First-principles data

In6N13Zr9 in P-3m1
functional: r2SCAN
volume: 15.3 Å^3/atom

Li8Sr in I4/mmm, (110) surface
functional: r2SCAN
vacuum work function: 2.65 eV

β-Cd3O6Te, neutral O vacancy (V_O)
functional: r2SCAN
vacancy-induced change in total magnetic moment: 0.00 Bohr magnetons

Mg8Sb16Sn7Tc(1 0 2) slab in P-4
functional: r²SCAN+rVV10
remark: may be polar
surface energy σ: 0.63 J/m^2

K2Se4ZnZr in C2/m
functional: r²SCAN+rVV10
density ρ: 4.38 g/cm³
cohesive energy: 3.92 eV/atom

CuO4V in C2/c
functional: r²SCAN+U
calculated min. direct gap: 1.01 eV

Ir2Nd2O7 in Fd-3m
functional: r2SCAN
remark: 4f moments left out
resultant moment per magnetic site with spin orientations relaxed: 1.00 Bohr magnetons
magnetization allowing for noncollinear spins: 0.17 T

MnO6Ti3 in P1
functional: r²SCAN+U
G-modulus: 72 GPa
Young's modulus of elasticity: 191 GPa

HNaO9SSeSr2 in P3121
functional: HSE06
calculated band gap: 5.47 eV

CKN in Pmmn
functional: r²SCAN+rVV10
volume: 21.9 Å^3/atom

AgH3Zr2 in P4/mmm
functional: r2SCAN
G-modulus: 26 GPa
Young's modulus of elasticity: 74 GPa

NiPdV in Pmmn
functional: r2SCAN
calculated band gap: 0.00 eV

Ag5In2Mn(0 0 1) slab in Pmm2, slab: large
functional: RPBE
E_ads(H) from RPBE: 0.11 eV

AlLiO12SnTa2W in P-421m
functional: r2SCAN
G-modulus: 85 GPa
Young's modulus of elasticity: 217 GPa

Cu3Sb in Cmcm
functional: r2SCAN
density ρ: 8.70 g/cm³
energy relative to competing phases: 39 meV/atom
cohesive energy: 3.52 eV/atom
N(E_F): 0.34 per eV per atom

HfMnO3(01-15) slab in R3c
functional: r2SCAN
remark: may be polar
surface energy σ: 1.57 J/m^2

MgPt3 in R-3m
functional: r²SCAN+rVV10
volume: 17.1 Å^3/atom
experiment: MgPt3 (P4/mmm): volume 14.00 Å³/atom (diffraction)

Au6CdPd in I4/mmm
functional: r2SCAN
density ρ: 16.72 g/cm³
energy relative to competing phases: 12 meV/atom
cohesive energy: 3.35 eV/atom
N(E_F): 0.30 per eV per atom

ClF3Ge2 in P212121
functional: r²SCAN+rVV10
volume: 18.4 Å^3/atom

O8Si3Sr2 in P21/c
functional: r2SCAN
E_ST (electron): 0.51 eV
electron polaron level depth (E_CBM − ε_pol): 3.55 eV

BiO36Pb17Ti6 in Cm
functional: r²SCAN+rVV10
net magnetization: 0.00 Bohr magnetons per atom

H3N4O12Rb in R3
functional: derived from HSE06, and from the study of self-trapping (r²SCAN+rVV10, with the carrier's self-interaction removed), with any spin-orbit correction
calculated E_g (incl. any SOC shift) − STH level depth: 2.06 eV

rock-salt CdS in Fm-3m
functional: r²SCANh
volume: 20.2 Å^3/atom
experiment: CdS (F-43m): volume 24.81 Å³/atom (diffraction)

BiLi12Nb3O16(10-11) slab in R3m
functional: r2SCAN
surface energy σ: 0.95 J/m^2

SrBi2O2F4 in I4/mmm
functional: HSE06
calculated min. direct gap: 4.56 eV

GaMnN4Rb2 in P2/c
functional: r2SCAN
calculated band gap: 0.19 eV

NiS6Sc7(3-2-12) slab in R-3
functional: r2SCAN
remark: on (3−2−12), with the saddle 0.25 eV below the gas
dissociative adsorption barrier of gas-phase NH3 (r2SCAN): 0.00 eV

MnMo2Si2(2 2 1) slab in P4/mbm
functional: r2SCAN
vacuum work function: 4.60 eV

Nb6Se13Ti in P63/m
functional: r²SCAN+rVV10
volume: 21.5 Å^3/atom

BBe6N4 in P3m1
functional: r2SCAN
volume: 6.8 Å^3/atom

ZnAl31As31Po in R3m, (01-12) surface
functional: r2SCAN
surface energy σ: 0.82 J/m^2

HgBe4Te5 in P-4m2
functional: r²SCAN+rVV10
net magnetization: 0.00 Bohr magnetons per atom